Simulation summary

Q: What does r2SCAN meta-GGA give for ZrTi3P2Se4 in Pm?
A: The calculated Eg is 0.0 eV.

Q: What does r2SCAN meta-GGA give for Al₃N₂P in Imm2 (+1.6% biaxial strain in the (001) plane)?
A: The strain energy is 4.289 meV/atom and the avg. in-plane stress (+ = tension) is 3.262 GPa.

Q: What does HSE06 hybrid DFT give for HfTiInN in P3̄m1?
A: The calculated Eg is 0.0 eV.

Task: estimate the MS2 result for B2 ruthenium monosilicide (-3.6% uniaxial strain along [111], other dimensions held).
Answer: calculated Eg 0.0 eV
When unstrained RuSi (P213) is measured, the band gap is 0.31 eV (activated resistivity).

Q: What does PET-MAD-S 1.6 (machine-learned potential) give for CsRbLi₂S₂ in P4mm?
A: The volume per atom is 25 Å³/atom.

Q: What does MACE-MPA-0 (machine-learned potential) give for HfNi₂P₂ in P3̄m1?
A: The volume per atom is 14 Å³/atom.

Q: What does HSE03 give for ScZr3Ga2 in P-4m2?
A: The calculated Eg is 0.0 eV.

Task: estimate the HSE06 hybrid DFT result for CuAu-I ordered InGaAs₂ (+3% uniaxial strain along [001]).
Answer: calculated Eg 0.5 eV
Experiment gives Ga0.5In0.5As (alloy) a band gap of 0.8 eV (polycrystal, 100 K, direct, n = 5e16 to 2.5e18 cm-3, photoconductivity).

Task: estimate the DFT (PBEsol) result for CrMn₂Si in Fm3̄m (remark: without LO-TO splitting).
Answer: highest Γ-point phonon frequency 383 cm⁻¹

Q: What does PBEsol+D3(BJ) give for CaMg₂AsP in P3m1 (3 + 3 superlattice) (remark: doubtful: it includes the strain energy of another functional's geometry)?
A: The formation energy from the elements is -1.0 eV per atom.

Task: estimate the HSE06 hybrid DFT result for Na₃LiSn₂O₆ in P1.
Answer: calculated Eg 3.8 eV

Task: estimate the DFT-LDA result for NbWB₂ in Amm2.
Answer: volume per atom 11 Å³/atom

Task: estimate the DFT (PBEsol) result for La₂IrAg in R3m.
Answer: formation energy from the elements -0.4 eV per atom

Task: estimate the r2SCAN meta-GGA result for Al₃P₂As in Pmn2₁.
Answer: formation energy from the elements -0.7 eV per atom

Task: estimate the HSE06 hybrid DFT result for LaPtNiZn in R3m (remark: doubtful: differences from other cells or methods may come from unequal k-meshes, smearings or other settings; without LO-TO splitting).
Answer: highest Γ-point phonon frequency 216 cm⁻¹

Task: estimate the TPSS result for WNi₃In₂ in P4/mmm.
Answer: volume per atom 14 Å³/atom

Q: What does PET-MAD-S 1.6 (machine-learned potential) give for Ba₂SrCa in P4mm?
A: The B0 is 11 GPa.

Task: estimate the DFT-LDA result for BaHfBi2 in R-3m.
Answer: calculated Eg 0.0 eV

Q: What does vdW-DF-cx give for Sc2Cu2C in R-3m?
A: The density of states within about 0.2 eV of the Fermi energy is 0.426 states/eV per atom.

Q: What does r2SCAN meta-GGA give for RbLiHgF₆ in P312?
A: The calculated Eg is 0.0 eV.

Task: estimate the MS1 result for wurtzite H₄NF (at 9 GPa).
Answer: volume per atom 8 Å³/atom
As measured, H4NF (P63mc) at ambient pressure has a volume of 10.17 Å³/atom (diffraction).

Task: estimate the HSE06 hybrid DFT result for LHO pyrochlore.
Answer: calculated Eg 6.0 eV
Measurements on La2Hf2O7 (pyrochlore, Fd-3m) find an optical gap of 5.55 eV (film, indirect, annealed at 950 C, transmittance Tauc plot).

Q: What does r2SCAN meta-GGA give for HfCu₂Si₂ in I4/mmm?
A: The resistivity ρ at 300 K is 27 uOhm cm.

Task: estimate the rVV10+SOC result for vanadium(IV) selenide in R3̄m.
Answer: total magnetic moment per atom 0.3 μB/atom